Crystal & Symmetry & System & Functional & Remark & Result & lab value \\
\hline
beta-MnB & - & ε$_{biax}$ = +1% in the (100) plane & HSE06 & doubtful & mean atomic volume 9.5 Å³/atom & unstrained MnB (Pnma): volume 8.58 Å³/atom (diffraction) \\
W$_{2}$HgZn$_{3}$O$_{8}$ & P1 & - & r²SCAN & - & cell length a 4.796 angstrom; unit-cell edge length b 6.724 angstrom; lattice constant c 6.987 angstrom; density ρ 7.578 g/cm³; average nearest-neighbor distance 1.900 angstrom; min. Hg–1NN distance 2.359 angstrom & - \\
HfSc$_{2}$Te$_{4}$ & Cmmm & +2% (001) biaxial strain, out-of-plane dimension fixed & PBEsol & - & mean density of states in a window of roughly ±0.2 eV centred on E$_{F}$ 0.600 states/eV per atom; strain energy 8.292 meV atom⁻¹; mean in-plane stress (negative in compression) 2.329 GPa & - \\
CuYOSe & P4/nmm & at 10 GPa & r2SCAN+rVV10 & - & mean atomic volume 14.8 Å³/atom & - \\